[PBEsol] Hf2TaC2N in P-3m1: unit-cell parameter a = 3.198 angstrom, unit-cell parameter c = 7.787 angstrom, density = 13.87 g/cm³, ⟨dNN⟩ = 2.248 angstrom
[PBEsol] LaNi2Ge2 in I4/mmm: unit-cell parameter a = 4.157 angstrom, unit-cell parameter c = 9.770 angstrom, density = 7.901 g/cm³, ⟨dNN⟩ = 2.533 angstrom; vs observed: a = 4.186, c = 9.904 Å (ThCr2Si2-type body-centred tetragonal, 300 K, powder XRD)
[PBE] Sn2GeSiO8 in Imm2: unit-cell parameter a = 6.523 angstrom, b lattice parameter = 6.558 angstrom, unit-cell parameter c = 6.044 angstrom, density = 5.987 g/cm³, ⟨dNN⟩ = 1.876 angstrom, shortest Si–X distance (X in the first shell) = 1.773 angstrom
[LDA] TiWO5 in Amm2, -1.6% uniaxial strain along [010]: unit-cell parameter a = 3.745 angstrom, b lattice parameter = 3.720 angstrom, unit-cell parameter c = 12.67 angstrom, density = 5.865 g/cm³, ⟨dNN⟩ = 1.867 angstrom, shortest W–X distance (X in the first shell) = 1.803 angstrom
[PBEsol] ZrRu3C in Pm-3m, at 6 GPa: unit-cell parameter a = 4.020 angstrom, density = 10.39 g/cm³, ⟨dNN⟩ = 2.176 angstrom, shortest Ru–X distance (X in the first shell) = 2.010 angstrom, largest Ru–ligand distance in the first coordination shell = 2.010 angstrom, relative volume variation = -1.994 %
[PBEsol] rhombohedral Sb in R-3m: unit-cell parameter a = 4.326 angstrom, unit-cell parameter c = 11.05 angstrom, density = 6.770 g/cm³, ⟨dNN⟩ = 2.931 angstrom, shortest Sb–X distance (X in the first shell) = 2.931 angstrom, largest Sb–ligand distance in the first coordination shell = 2.931 angstrom; vs observed: a = 4.308, c = 11.274 Å, density 6697 kg/m³ (α, 298 K)
[PBEsol] PdSi in F-43m, at 12 GPa: unit-cell parameter a = 5.219 angstrom, density = 6.283 g/cm³, ⟨dNN⟩ = 2.260 angstrom, average nearest-neighbor distance at the 4-coordinate Pd site = 2.260 angstrom; vs observed: PdSi (MnP type, Pnma) at ambient pressure: density 7.693 g/cm³ (X-ray density)
[PBE] Co3S4 in Fd-3m: unit-cell parameter a = 9.308 angstrom, density = 5.025 g/cm³, ⟨dNN⟩ = 2.170 angstrom, shortest S–X distance (X in the first shell) = 2.133 angstrom, largest S–ligand distance in the first coordination shell = 2.261 angstrom; vs observed: a = 9.401 Å (linnaeite, spinel type, 298 K, X-ray diffraction), density 4.86 g/cm³ (linneite, cubic)
[r2SCAN] AgCrS2 in R3m, +2% uniaxial strain along [0001]: unit-cell parameter a = 3.505 angstrom, unit-cell parameter c = 20.76 angstrom, density = 5.051 g/cm³, ⟨dNN⟩ = 2.416 angstrom, shortest Cr–X distance (X in the first shell) = 2.392 angstrom, largest Cr–ligand distance in the first coordination shell = 2.444 angstrom; vs observed: unstrained AgCrS2 (rhombohedral, R3m): a = 3.498, c = 20.537 Å (300 K, hexagonal setting, neutron powder diffraction)
[PBE] TeSe2 in P43212: unit-cell parameter a = 6.488 angstrom, unit-cell parameter c = 9.173 angstrom, density = 4.912 g/cm³, ⟨dNN⟩ = 2.617 angstrom, shortest Te–X distance (X in the first shell) = 2.617 angstrom, largest Te–ligand distance in the first coordination shell = 2.809 angstrom
[r2SCAN] Ru11Rh in Amm2: unit-cell parameter a = 8.529 angstrom, b lattice parameter = 2.702 angstrom, unit-cell parameter c = 14.06 angstrom, density = 12.45 g/cm³, ⟨dNN⟩ = 2.632 angstrom, shortest Rh–X distance (X in the first shell) = 2.660 angstrom
[PBEsol] FeNiO2 in C2/m, -0.5% uniaxial strain along [010]: unit-cell parameter a = 5.355 angstrom, b lattice parameter = 2.827 angstrom, unit-cell parameter c = 4.997 angstrom, density = 6.715 g/cm³, ⟨dNN⟩ = 2.061 angstrom, shortest O–X distance (X in the first shell) = 2.054 angstrom
[PBE] HfCoSi in F-43m, at 16 GPa: unit-cell parameter a = 5.621 angstrom, density = 9.932 g/cm³, ⟨dNN⟩ = 2.434 angstrom, average nearest-neighbor distance at the 8-coordinate Co site = 2.434 angstrom
[PBEsol] Mg4As2Se in P4/mmm: unit-cell parameter a = 5.438 angstrom, unit-cell parameter c = 5.348 angstrom, density = 3.423 g/cm³, ⟨dNN⟩ = 2.681 angstrom
[LDA] argutite (GeO2), -0.8% biaxial strain in the (001) plane: unit-cell parameter a = 4.337 angstrom, unit-cell parameter c = 2.878 angstrom, density = 6.420 g/cm³, ⟨dNN⟩ = 1.870 angstrom, shortest Ge–X distance (X in the first shell) = 1.870 angstrom, largest Ge–ligand distance in the first coordination shell = 1.873 angstrom; vs observed: unstrained GeO2 (P42/mnm): a = 4.396 Å (298 K, X-ray powder diffraction); unstrained GeO2 (tetragonal, P42/mnm): density 6.239 g/cm³ (298 K)
[PBE] Ti2MoNbRu4 in Pmmm, -1.2% biaxial strain in the (100) plane: unit-cell parameter a = 3.072 angstrom, b lattice parameter = 5.996 angstrom, unit-cell parameter c = 6.425 angstrom, density = 9.664 g/cm³, ⟨dNN⟩ = 2.649 angstrom, shortest Nb–X distance (X in the first shell) = 2.749 angstrom
[PBEsol] TaSbO5 in I4mm, at 10 GPa: unit-cell parameter a = 5.248 angstrom, unit-cell parameter c = 8.648 angstrom, density = 5.336 g/cm³, ⟨dNN⟩ = 1.853 angstrom, shortest Sb–X distance (X in the first shell) = 1.866 angstrom, largest Sb–ligand distance in the first coordination shell = 1.874 angstrom
[PBEsol] ordered Ga0.5Al0.5As in Cm, -0.75% uniaxial strain along [100]: unit-cell parameter a = 26.16 angstrom, b lattice parameter = 4.035 angstrom, unit-cell parameter c = 6.968 angstrom, density = 4.469 g/cm³, ⟨dNN⟩ = 2.453 angstrom, shortest Ga–X distance (X in the first shell) = 2.455 angstrom
[PBE+D3(BJ)] Na4SrSe2F2 in P4/mmm: unit-cell parameter a = 4.357 angstrom, unit-cell parameter c = 12.82 angstrom, density = 2.562 g/cm³, ⟨dNN⟩ = 2.516 angstrom
[PBE] Dy3Fe6Ga2 in Im-3m: unit-cell parameter a = 8.971 angstrom
[PBE] Nd2CoSiGe in C2/m: unit-cell parameter a = 11.11 angstrom, b lattice parameter = 4.192 angstrom, unit-cell parameter c = 10.51 angstrom, β (conventional cell) = 119.8 deg
[PBE] RbLaZr2O6 in Amm2, +2.4% biaxial strain in the (001) plane: unit-cell parameter a = 8.589 angstrom, b lattice parameter = 6.028 angstrom, unit-cell parameter c = 5.848 angstrom, density = 5.514 g/cm³, ⟨dNN⟩ = 2.211 angstrom, shortest Zr–X distance (X in the first shell) = 2.077 angstrom
[LDA] NaLaTi2O6 in Pmm2: unit-cell parameter a = 3.818 angstrom, b lattice parameter = 7.737 angstrom, unit-cell parameter c = 3.819 angstrom, density = 5.205 g/cm³, ⟨dNN⟩ = 2.058 angstrom, shortest O–X distance (X in the first shell) = 1.864 angstrom
[PBEsol] Hf2TiS6, atomically thin sheet: unit-cell parameter a = 3.528 angstrom, b lattice parameter = 18.31 angstrom, ⟨dNN⟩ = 2.467 angstrom, thickness between the outermost atoms = 2.954 angstrom
[r2SCAN] Mg5ZnO6 in Cmmm, at 5 GPa: unit-cell parameter a = 4.172 angstrom, b lattice parameter = 12.52 angstrom, unit-cell parameter c = 4.171 angstrom, density = 4.312 g/cm³, ⟨dNN⟩ = 2.075 angstrom
[PBE+U] RbCrAsO4 in P-1: unit-cell parameter a = 5.175 angstrom, b lattice parameter = 5.249 angstrom, unit-cell parameter c = 10.37 angstrom
[r2SCAN] Pd3Au3Sn2 in Pmm2, at 12 GPa: unit-cell parameter a = 4.609 angstrom, b lattice parameter = 5.785 angstrom, unit-cell parameter c = 4.872 angstrom, density = 14.67 g/cm³, ⟨dNN⟩ = 2.785 angstrom, shortest Au–X distance (X in the first shell) = 2.766 angstrom
[PBE] ordered CoGe0.625Si0.375 in R3, at 9 GPa: unit-cell parameter a = 6.339 angstrom, unit-cell parameter c = 15.63 angstrom, density = 8.417 g/cm³, ⟨dNN⟩ = 2.322 angstrom, shortest Co–X distance (X in the first shell) = 2.300 angstrom, largest Co–ligand distance in the first coordination shell = 2.848 angstrom
[PBEsol] ordered Sn1.5Ge0.5C in P3m1: unit-cell parameter a = 3.749 angstrom, unit-cell parameter c = 19.21 angstrom, density = 6.432 g/cm³, ⟨dNN⟩ = 2.258 angstrom, shortest C–X distance (X in the first shell) = 2.186 angstrom, largest C–ligand distance in the first coordination shell = 2.260 angstrom
[PBEsol] HfVS4, atomically thin sheet: unit-cell parameter a = 3.392 angstrom, b lattice parameter = 5.890 angstrom, ⟨dNN⟩ = 2.401 angstrom, thickness between the outermost atoms = 2.961 angstrom, shortest S–X distance (X in the first shell) = 2.379 angstrom, largest S–ligand distance in the first coordination shell = 2.501 angstrom
[PBE] Pb3Zr2TiO9 in Amm2, -1% biaxial strain in the (001) plane: unit-cell parameter a = 4.052 angstrom, b lattice parameter = 5.761 angstrom, unit-cell parameter c = 18.09 angstrom, density = 7.833 g/cm³, ⟨dNN⟩ = 2.059 angstrom, shortest Zr–X distance (X in the first shell) = 1.991 angstrom
[r2SCAN+D3(BJ)] Mo2VReS8 in Pmm2, +2.4% biaxial strain in the (010) plane: unit-cell parameter a = 3.260 angstrom, b lattice parameter = 11.83 angstrom, unit-cell parameter c = 5.620 angstrom, density = 5.252 g/cm³, ⟨dNN⟩ = 2.383 angstrom, shortest Mo–X distance (X in the first shell) = 2.402 angstrom